First-principles data

HSE06 hybrid DFT gives YAlSe3 (Pm) a computed band gap of 2.43 eV.

HSE06 hybrid DFT gives HfOS (P213) a computed band gap of 3.99 eV.

HSE06 hybrid DFT predicts that Pb2Ti4O9F2 (C2/m) has a computed band gap of 3.74 eV. Experimentally, Pb2Ti4O9F2 (C2/m) has a band gap of 3.0 eV (powder, UV-visible diffuse reflectance).

r2SCAN meta-GGA gives Sc3CoP2 (Pnma) a computed band gap of 0.00 eV.

r2SCAN meta-GGA gives Ba4GaSbO8 (Cmmm) a computed band gap of 3.32 eV.

HSE06 hybrid DFT predicts that YCrTeO6 (P-31c) has a computed band gap of 4.63 eV.

HSE06 hybrid DFT gives LuSb3O9 (Cc) a computed band gap of 3.17 eV.

r2SCAN meta-GGA gives ZrCoGe2 (Pbam) a computed band gap of 0.00 eV.

r2SCAN+rVV10 predicts that In2AsSe (P-3m1) (no spin) has a computed band gap of 0.08 eV.

HSE06+D3 gives InGaTeS2 (Cmc21) a computed band gap of 1.91 eV.

r2SCAN meta-GGA gives NbWB2 (Amm2) a computed band gap of 0.00 eV.

GW (G₀W₀@HSE06) predicts that Cd4ZnS5 (R3m) has a computed band gap of 2.72 eV.